At the DFT (PBEsol) level, La4Sc4Sb3As (Amm2) shows a cell volume per atom of 25.3 Å³/atom. At the r2SCAN meta-GGA level, InCdPdPt (Pmmm) shows a cell volume per atom of 17.4 Å³/atom. At the DFT-LDA level, AgSbS2 (I41/amd) shows a cell volume per atom of 19.9 Å³/atom. In the lab, AgSbS2 (C2/c) shows a volume of 23.17 Å³/atom (diffraction). According to DFT (PBEsol), PbPt7 (Fm-3m) has a cell volume per atom of 15.9 Å³/atom. According to PET-OMAD-S (machine-learned potential), PdV5 (C2/m) (-2.25% isotropic strain within the (001) plane) has a cell volume per atom of 12.9 Å³/atom. At the MACE-MPA-0 (machine-learned potential) level, Al2Ni2PtCu (Amm2) shows a cell volume per atom of 12.8 Å³/atom. According to HSE06+D3(BJ), P (P2/m) has a cell volume per atom of 18.1 Å³/atom. Experiment gives P (Cmce) a volume of 19.03 Å³/atom (293 K, diffraction). According to GFN1-xTB (tight binding), Pd7Mo (I4/mmm) (-2.25% isotropic strain within the (100) plane) has a cell volume per atom of 15.8 Å³/atom.